DFT results

Mg$_{2}$SnGe$_{2}$O$_{8}$ in C2/m, #12 | PBEsol | static dielectric constant 10.8
CdTiWO$_{6}$ in P312, #149 | PBEsol | lowest optical phonon at the zone centre (negative if imaginary) -97.37 cm⁻¹ | mean electronic relative permittivity 5.803 | long-wavelength refractive index (mean over directions) 2.409 | birefringence (extraordinary less ordinary index) -0.399
Ca$_{2}$HgO$_{2}$Cl$_{2}$ in C2/m, #12 | LDA | calculated band gap 3.33 eV
Y6MoO12 in R-3 | DD-RSH-CAM+SOC | calculated band gap 4.78 eV
Ca3Hf2PbO9 in P-3m1 | TM | formation energy -2.77 eV per atom
MgSc$_{2}$Ti in Cmmm, #65 | PET-MAD-S 1.6 (machine-learned potential) | volume 22.3 Å³ per atom
ZrPtSTeSe$_{2}$ in Cm, #8 | rVV10 | density of states within about 0.4 eV of the Fermi level 0.224 states/eV per atom | energy of mixing from ZrPtSSe3 and ZrPtSTe3 in the Pm structure 19.04 meV/atom
Rh5Zn in P4/mmm, +1.6% biaxial strain in the (001) plane | PBEsol | density of states within about 0.2 eV of the Fermi level 1.281 states/eV per atom | energy relative to the unstrained cell 7.693 meV/atom | mean in-plane stress, positive in tension 5.208 GPa
Ti$_{2}$NbGe$_{3}$ in P$\bar{6}$m2, #187 | HSE06 | density of states within about 0.2 eV of the Fermi level 0.371 states/eV per atom
V$_{2}$Ru$_{3}$Zn in P4/mmm, #123 | BEEF-vdW | volume 13.8 Å³ per atom
WMo$_{3}$ in Immm, #71 | r2SCAN+SOC | volume 15.7 Å³ per atom
CsRbBr$_{2}$ in R$\bar{3}$m, #166, at a pressure of 3 GPa | LDA | volume 36.0 Å³ per atom
BeSSeTeZn$_{2}$ in No. 8 | PBEsol | volume 21.1 Å³ per atom
MoS$_{2}$ in P$\bar{6}$m2, #187 | rVV10 | calculated smallest direct gap 1.601 eV
Cd4SSeTe2 in R3m | HSE06 (remark: without LO-TO splitting) | highest zone-center phonon 268 cm⁻¹
SnSTe in P6$_{3}$mc, #186 | mBEEF | density of states within about 0.2 eV of the Fermi level 0.191 states/eV per atom
InAl$_{3}$TeSe$_{3}$ in Cm, #8 | r2SCAN+D3(BJ) | density 4.199 g/cm³ | mean distance to the nearest neighbour 2.500 Å | lattice constant a 17.20 Å | lattice constant b 3.875 Å | lattice constant c 6.708 Å | β of the conventional cell 97.69 °
Sn$_{3}$PbSSe$_{2}$Te in Pmm2, #25 | PBEsol (remark: doubtful: the cell and its end members may not have kept one structure) | energy of mixing from Pb4SSe2Te and Sn4SSe2Te in the Pmm2 structure -4.828 meV/atom
Pt$_{2}$CuAl in Cmmm, #65 | LDA (remark: without LO-TO splitting) | highest zone-center phonon 288 cm⁻¹
LaPdP in I4$_{1}$md, #109 | PBEsol | bulk modulus 116 GPa
Bi$_{3}$SbSi$_{2}$O$_{10}$ in P1, #1 | r²SCAN (remark: doubtful: the cell and its end members may not have kept one structure) | energy of mixing from Bi2SiO5 and Sb2SiO5 in the Cmc21 structure 1.536 meV/atom
ZrW$_{2}$S$_{5}$Se in Cm, #8, (001) biaxial strain, ε = +0.75% | rVV10 | volume 20.9 Å³ per atom
PtTe in P63/mmc | PBEsol | volume 21.4 Å³ per atom; vs measured: volume 19.93 Å³/atom (diffraction)
CaZn$_{3}$SeTe$_{3}$ in R3m, #160 | PBEsol | calculated band gap 1.28 eV
La$_{6}$AsP$_{3}$Se$_{2}$ in C2, #5, +2.4% biaxial strain parallel to (100), zero out-of-plane strain | rev-vdW-DF2 | calculated band gap 0.00 eV
ZnSiN2 in R3m, at 2.5 GPa | r²SCAN | volume 10.3 Å³ per atom
Ta$_{2}$AsP$_{3}$ in P1, #1 | PET-OMAD-S (machine-learned potential) | shear modulus (Hill average) 99.78 GPa | Young's modulus (Hill average) 246.3 GPa | highest zone-centre vibration of the computed cell 386.3 cm⁻¹ | energy of mixing from TaAs2 and TaP2 in the C2/m structure 8.518 meV/atom | Poisson's ratio (Hill average) 0.234 | longitudinal speed of sound in a polycrystal 5.624 km/s
ZrIrP in P-62m | PET-MAD-S 1.6 (machine-learned potential) | lowest optical phonon at the zone centre (negative if imaginary) 79.19 cm⁻¹
Cd$_{3}$HgSSeTe$_{2}$ in Cm, #8 | PBEsol | shear modulus (Hill average) 14.02 GPa | Young's modulus (Hill average) 38.26 GPa | highest zone-centre vibration of the computed cell 246.4 cm⁻¹ | energy of mixing from Cd4SSeTe2 and Hg4SSeTe2 in the P-42m structure 2.618 meV/atom | Poisson's ratio (Hill average) 0.364 | longitudinal speed of sound in a polycrystal 3.252 km/s
Nb2TeSe3 in P3m1 | rVV10 | calculated band gap 0.00 eV
PtPd$_{3}$Mn$_{4}$ in I4/mmm, #139, ε_[100] = -1.2%, uniaxial | SevenNet-0 (machine-learned potential) | highest zone-centre vibration of the computed cell 215.9 cm⁻¹ | energy relative to the unstrained cell 0.348 meV/atom | uniaxial stress, positive in tension -0.643 GPa
Zn$_{5}$SeS$_{3}$Te in Cm, #8 | Stillinger-Weber (force field) | bulk modulus 86 GPa